PBE+D3(BJ) gives MoTiS2Se2 (P3m1) a mass density of 5.326 g/cm^3, an average nearest-neighbor distance ⟨dNN⟩ of 2.452 Å, a lattice parameter along the a axis of 3.286 Å, a c-axis lattice parameter of 12.20 Å and an average Ti-site bond length (6 nearest neighbors) of 2.472 Å.
GGA-PBEsol gives Cr4N (P-43m) a mass density of 6.676 g/cm^3, an average nearest-neighbor distance ⟨dNN⟩ of 1.777 Å, a lattice parameter along the a axis of 3.808 Å and a mean radius of the first coordination shell around the chromium site of 1.777 Å.
PBE+D3(BJ) gives W3SnSe6Te2 (Pm) a mass density of 8.554 g/cm^3, an average nearest-neighbor distance ⟨dNN⟩ of 2.588 Å, a lattice parameter along the a axis of 6.193 Å, a cell length b of 3.406 Å, a c-axis lattice parameter of 12.88 Å and a lattice parameter β (conventional cell) of 90.57 deg.
GGA-PBEsol predicts that Pt4ZrSr (F-43m) has a mass density of 14.58 g/cm^3, an average nearest-neighbor distance ⟨dNN⟩ of 2.837 Å, a lattice parameter along the a axis of 7.589 Å and an average Sr-site bond length (16 nearest neighbors) of 3.181 Å.
rVV10 predicts that Mo3SnTe8 (Pmm2) has a mass density of 6.986 g/cm^3, an average nearest-neighbor distance ⟨dNN⟩ of 2.810 Å, a lattice parameter along the a axis of 3.658 Å, a cell length b of 14.42 Å, a c-axis lattice parameter of 6.432 Å and an average Sn-site bond length (6 nearest neighbors) of 3.045 Å.
GGA-PBE predicts that Ti2PbBaO6 (I4mm) has a mass density of 6.248 g/cm^3, an average nearest-neighbor distance ⟨dNN⟩ of 2.021 Å, a lattice parameter along the a axis of 5.490 Å, a c-axis lattice parameter of 9.457 Å and an average Pb-site bond length (12 nearest neighbors) of 2.922 Å.
LDA gives TiMo (Pm-3m) a mass density of 8.036 g/cm^3, an average nearest-neighbor distance ⟨dNN⟩ of 2.683 Å, a lattice parameter along the a axis of 3.098 Å and a minimum distance from Mo to any other atom of 2.683 Å.
PBE+D3(BJ) predicts that Bi4O3Te3 (C2) has a mass density of 8.098 g/cm^3, an average nearest-neighbor distance ⟨dNN⟩ of 2.436 Å, a lattice parameter along the a axis of 12.61 Å, a cell length b of 4.078 Å, a c-axis lattice parameter of 11.86 Å and a lattice parameter β (conventional cell) of 121.6 deg.
LDA gives Hg4MgTe5 (Imm2) a mass density of 7.282 g/cm^3, an average nearest-neighbor distance ⟨dNN⟩ of 2.780 Å, a lattice parameter along the a axis of 4.573 Å, a cell length b of 22.76 Å, a c-axis lattice parameter of 6.417 Å and an average Mg-site bond length (4 nearest neighbors) of 2.765 Å.
rev-vdW-DF2 gives SnSi2C3 (P3m1) a mass density of 4.605 g/cm^3, an average nearest-neighbor distance ⟨dNN⟩ of 1.885 Å, a lattice parameter along the a axis of 2.872 Å, a c-axis lattice parameter of 10.65 Å and a mean radius of the first coordination shell around the tin site of 2.283 Å.
GGA-PBEsol gives HfTiSe4 (P21/m) a mass density of 7.131 g/cm^3, an average nearest-neighbor distance ⟨dNN⟩ of 2.606 Å, a lattice parameter along the a axis of 7.153 Å, a cell length b of 3.776 Å, a c-axis lattice parameter of 9.688 Å and a lattice parameter β (conventional cell) of 105.2 deg.
r²SCAN gives Mo2V2Ge3Si5 (Amm2) a mass density of 6.605 g/cm^3, an average nearest-neighbor distance ⟨dNN⟩ of 2.582 Å, a lattice parameter along the a axis of 9.088 Å, a cell length b of 4.550 Å, a c-axis lattice parameter of 7.929 Å and an average V-site bond length (10 nearest neighbors) of 2.622 Å.
GGA-PBE predicts that C15 Co2Nb has a mass density of 9.181 g/cm^3, an average nearest-neighbor distance ⟨dNN⟩ of 2.517 Å, a lattice parameter along the a axis of 6.731 Å and an average Nb-site bond length (16 nearest neighbors) of 2.822 Å. Measurements on it find a = 6.769 Å (C15, powder, XRD Rietveld).
r²SCAN gives SnZnN2 (P21/c) a mass density of 6.216 g/cm^3, an average nearest-neighbor distance ⟨dNN⟩ of 2.032 Å, a lattice parameter along the a axis of 5.733 Å, a cell length b of 6.718 Å, a c-axis lattice parameter of 5.886 Å and a lattice parameter β (conventional cell) of 90.90 deg.
GGA-PBE predicts that PdRuCo2Si8 (Pmm2) has a mass density of 5.356 g/cm^3, an average nearest-neighbor distance ⟨dNN⟩ of 2.341 Å, a lattice parameter along the a axis of 3.834 Å, a cell length b of 5.647 Å, a c-axis lattice parameter of 7.877 Å and an average Pd-site bond length (8 nearest neighbors) of 2.501 Å.
GGA-PBE predicts that SiSn (P63/mmc) has a mass density of 5.291 g/cm^3, an average nearest-neighbor distance ⟨dNN⟩ of 2.850 Å, a lattice parameter along the a axis of 3.907 Å, a c-axis lattice parameter of 6.969 Å and a minimum distance from Sn to any other atom of 2.850 Å.
r²SCAN predicts that AlHf3C2 MAX phase has a mass density of 10.69 g/cm^3, an average nearest-neighbor distance ⟨dNN⟩ of 2.377 Å, a lattice parameter along the a axis of 3.277 Å, a c-axis lattice parameter of 19.60 Å and a mean radius of the first coordination shell around the hafnium site of 2.285 Å. As measured, it has a density of 10.65 g/cm³ (theoretical density from lattice parameters) and a = 3.28, c = 19.66 Å.
PBE+D3(BJ) gives ReTaS2Se2 (P3m1) a mass density of 8.543 g/cm^3, an average nearest-neighbor distance ⟨dNN⟩ of 2.467 Å, a lattice parameter along the a axis of 3.324 Å, a c-axis lattice parameter of 11.97 Å and an average Ta-site bond length (6 nearest neighbors) of 2.520 Å.
GGA-PBEsol gives D03 Fe3Ga (Fm-3m) a mass density of 8.654 g/cm^3, an average nearest-neighbor distance ⟨dNN⟩ of 2.454 Å, a lattice parameter along the a axis of 5.668 Å and an average Fe-site bond length (8 nearest neighbors) of 2.454 Å. When it is measured, a = 5.812 Å.
r²SCAN gives NbTiCSi (R3m) a mass density of 5.517 g/cm^3, an average nearest-neighbor distance ⟨dNN⟩ of 2.287 Å, a lattice parameter along the a axis of 3.077 Å, a c-axis lattice parameter of 19.91 Å and an average Ti-site bond length (3 nearest neighbors) of 2.099 Å.
GGA-PBEsol predicts that AuAlSeTe (R3m) has a mass density of 6.584 g/cm^3, an average nearest-neighbor distance ⟨dNN⟩ of 2.481 Å, a lattice parameter along the a axis of 4.311 Å, a c-axis lattice parameter of 20.23 Å and a mean radius of the first coordination shell around the aluminum site of 2.345 Å.
PBE+D3(BJ) predicts that PtS2 (P-3m1) has a mass density of 8.339 g/cm^3, an average nearest-neighbor distance ⟨dNN⟩ of 2.396 Å, a lattice parameter along the a axis of 3.584 Å, a c-axis lattice parameter of 4.639 Å and an average S-site bond length (3 nearest neighbors) of 2.396 Å. Experiment gives it a density of 7.85 g/cm³ (hexagonal, 298 K) and a = 3.544, c = 5.029 Å (CdI2 type).
r²SCAN predicts that Pt2VSi3 (Pmc21) has a mass density of 10.17 g/cm^3, an average nearest-neighbor distance ⟨dNN⟩ of 2.430 Å, a lattice parameter along the a axis of 3.474 Å, a cell length b of 9.094 Å, a c-axis lattice parameter of 5.428 Å and an average V-site bond length (10 nearest neighbors) of 2.603 Å.
GGA-PBEsol gives HgCd2MgO4 (R3m) a mass density of 6.911 g/cm^3, an average nearest-neighbor distance ⟨dNN⟩ of 2.109 Å, a lattice parameter along the a axis of 3.471 Å, a c-axis lattice parameter of 35.49 Å and an average Hg-site bond length (4 nearest neighbors) of 2.245 Å.
GGA-PBE predicts that MoTiN2 (P-3m1) has a mass density of 7.206 g/cm^3 and an average nearest-neighbor distance ⟨dNN⟩ of 2.148 Å.
GGA-PBE gives rutile NbO2 a mass density of 5.779 g/cm^3, an average nearest-neighbor distance ⟨dNN⟩ of 2.029 Å, a lattice parameter along the a axis of 4.959 Å, a c-axis lattice parameter of 2.919 Å and an average Nb-site bond length (6 nearest neighbors) of 2.061 Å. Measurements on it find a density of 5.9 g/cm³ (rutile type) and a = 4.84, c = 2.99 Å (rutile type, powder).
GGA-PBEsol predicts that Zn3As2 (Pn-3m) has a mass density of 5.759 g/cm^3, an average nearest-neighbor distance ⟨dNN⟩ of 2.530 Å, a lattice parameter along the a axis of 5.843 Å and an average As-site bond length (6 nearest neighbors) of 2.530 Å. Measurements on it find a = 5.81 Å (diffraction). Measurements on Zn3As2 (phase not stated) find a density of 5.528 g/cm³ (298 K).
GGA-PBE gives Ga3PSb2 (P3m1) a mass density of 4.975 g/cm^3, an average nearest-neighbor distance ⟨dNN⟩ of 2.535 Å, a lattice parameter along the a axis of 4.237 Å, a c-axis lattice parameter of 10.38 Å and an average P-site bond length (4 nearest neighbors) of 2.502 Å.
GGA-PBEsol gives CrFeRh2 (I4/mmm) (remark: doubtful) a mass density of 10.24 g/cm^3, an average nearest-neighbor distance ⟨dNN⟩ of 2.568 Å, a lattice parameter along the a axis of 7.522 Å and a c-axis lattice parameter of 7.191 Å.
GGA-PBEsol gives Ga2CuNaO4 (P-6m2) a mass density of 5.173 g/cm^3, an average nearest-neighbor distance ⟨dNN⟩ of 1.956 Å, a lattice parameter along the a axis of 2.999 Å, a c-axis lattice parameter of 11.95 Å and an average Na-site bond length (2 nearest neighbors) of 2.103 Å.
GGA-PBE gives Ca3GeP (Pm-3m) a mass density of 2.375 g/cm^3, an average nearest-neighbor distance ⟨dNN⟩ of 2.918 Å, a lattice parameter along the a axis of 5.389 Å and an average P-site bond length (6 nearest neighbors) of 2.694 Å.
r²SCAN predicts that AlRbF4 (Pmmn) has a mass density of 3.840 g/cm^3, an average nearest-neighbor distance ⟨dNN⟩ of 1.973 Å, a lattice parameter along the a axis of 7.208 Å, a cell length b of 7.222 Å, a c-axis lattice parameter of 6.262 Å and a minimum distance from Al to any other atom of 1.763 Å. Experiment gives it a = 7.207, b = 7.212, c = 6.24 Å (diffraction, on the paper's own axes).